Compound  Symmetry  Case  Functional  Remark  Result  lab value
hafnium rhodium arsenide (HfRhAs)  P6₃mc  (101̄2) surface plane  DFT-r2SCAN  -  E_surf 1.86 J/m2  -
NaPt  P4/mmm  -  DFT-r2SCAN  -  crystal density 10.62 g/cm^3; decomposition energy (negative if stable) 148 meV/atom; E_coh 3.56 eV/atom; N(EF) 0.42 per eV per atom  -
scandium phosphide (Sc₄P₃)  R3̄m  -  DFT-r2SCAN  -  modulus of rigidity 50 GPa; modulus of elasticity 122 GPa  -
CsCl-type GaNi  -  compare: structure  DFT (LDA)  -  V_LDA 11.46 Å³ per atom; LDA-calculated formation enthalpy ΔHf at 0 K -0.427 eV/atom  volume = 12.02 Å³/atom (diffraction), formation enthalpy = -89.81 kJ/mol (powder, 298 K, direct synthesis calorimetry)
yttrium nickel aluminum fluoride (Y₇Ni₈AlF₄₀)  P2  -  r2SCAN+U  -  cell volume per atom 13.9 Å³ per atom  -
IrSiAsP  P21/c  -  DFT-r2SCAN  -  cell volume per atom 16.7 Å³ per atom  -
CuLiRb₂SeS  Pmm2  (111) surface plane  r2SCAN+rVV10  a learned potential puts a cut that couldn't be used 0.09 J/m² lower  ionisation energy I at the semilocal level 3.10 eV; semi-local DFT electron affinity (EA) 1.78 eV  -
potassium iridium oxide (K₄IrO₅)  I4  neutral point defect V(O), O-rich  DFT-r2SCAN  -  formation energy 1.16 eV  -
thortveitite-type indium disilicate  -  -  DFT-HSE06  or more  smallest HSE06-calculated vertical energy difference between the electron band and the next band near the CB edge 3 eV  -
Zr(TeO3)2  P21/c  -  DD-r2SCANH with spin-orbit coupling  -  calculated energy band gap 6.12 eV  -
zirconium arsenide (Zr₂As)  P4/nmm  -  r2SCAN+rVV10  -  formation energy -0.78 eV/atom  -
titanium manganese antimonide (TiMnSb)  P4/nmm  -  DFT-r2SCAN  -  formation energy -0.38 eV/atom  -
Ba15Ti16N32  P4mm  -  DFT-r2SCAN  -  crystal density 5.34 g/cm^3; decomposition energy (negative if stable) 47 meV/atom; E_coh 5.57 eV/atom; N(EF) 0.22 per eV per atom  -
potassium bismuth titanium oxide (K₂Bi₂Ti₃O₁₀)  Aea2  -  r2SCAN+rVV10  -  cell volume per atom 13.2 Å³ per atom  -
bismuth magnesium aluminum telluride (BiMg₇AlTe₇)  R3m  -  r2SCAN+rVV10  -  bulk modulus K 38 GPa  -
intermetallic Cu₄AgAu₃  I4/mmm  (101) surface plane  the study of adsorption in HSE06 (starting from r2SCAN's structures)  -  HSE06 adsorption energy of O 1.77 eV  -